First-principles data

monoclinic ordered In0.1Ga0.1Al0.8As0.4P0.6 (Pm, #6), (001)-plane biaxial strain: +1.5%, cell clamped out of plane by HSE06 => theoretical minimum direct energy gap 2.170 eV, energy relative to the unstrained structure 5.795 meV/atom, average in-plane normal stress (+ tensile, − compressive) 2.966 GPa
Hg4S3Se (P-4m2) by PBEsol => lowest zone-center optical phonon frequency (negative if imaginary) 17.84 1/cm
NpSO5, sheet by PBEsol => largest local magnetic moment (spin contribution) 0.766 Bohr magnetons
orthorhombic Pb3ZrTi2O9 (Cmmm, #65), at p = 6 GPa by r2SCAN => electron effective mass m* 0.73 mₑ
CuSn4 (P3121) by HSE06 => theoretical energy gap 0.00 eV
Pb3ZnSSe3 (Cm) by PBEsol (remark: without LO-TO splitting) => highest-frequency Γ mode without LO–TO splitting 220 1/cm
tetragonal PdFe2CoNi (P4mm, #99) by HSE06 => DOS near EF (about ±0.2 eV) 0.313 states/eV per atom, spin polarization around the Fermi energy -36.02 %, largest local magnetic moment (spin contribution) 3.421 Bohr magnetons
monoclinic Ta2Ti3Si4 (P21/c, #14) by PET-OMAD-S (machine-learned potential) => enthalpy of formation -0.79 eV/atom
triclinic Sr2BiSbO2S3 (P-1, #2), ordered P-1 structure with 80% unlike-atom pairs by r2SCAN => electron effective mass m* 0.40 mₑ
tetragonal LiAg2SbSe4 (P-42m, #111) by PET-OMat-S (machine-learned potential) => Hill shear modulus 4.92 GPa, Young's modulus (Voigt–Reuss–Hill average) 12.66 GPa, elastic constant C11 20.55 GPa, elastic constant C12 7.71 GPa, elastic constant C13 3.91 GPa, elastic constant C33 17.67 GPa
monoclinic ordered Mg0.2Cd0.4Zn0.4O (Cm, #8) by SevenNet-l3i5+D3(BJ) (machine-learned potential) => V/N 13.7 Å³/atom
cubic Ti3Sn (Pm-3m, #221), (001) plane strained biaxially by +0.8% by LDA => V/N 16.8 Å³/atom
rutile VO2 (P42/mnm) by HSE06 => V/N 9.7 Å³/atom [lab value: volume 9.77 Å³/atom (diffraction)]
C9H7P3 (P-1), +2% biaxial strain in the (001) plane by rVV10 => hole eff. mass (directional harmonic avg.) 1.906 mₑ, energy relative to the unstrained structure 0.481 meV/atom, average in-plane normal stress (+ tensile, − compressive) 0.303 GPa
Cu2HgGeSe2Te2 (C2) by r2SCAN => V/N 25.9 Å³/atom
tetragonal La2PdPtGa4Al8 (I4/mmm, #139) by HSE06 => DOS near EF (about ±0.4 eV) 0.180 states/eV per atom, Hill shear modulus 53.14 GPa, Young's modulus (Voigt–Reuss–Hill average) 134.9 GPa, elastic constant C11 147.6 GPa, elastic constant C12 73.92 GPa, elastic constant C13 67.38 GPa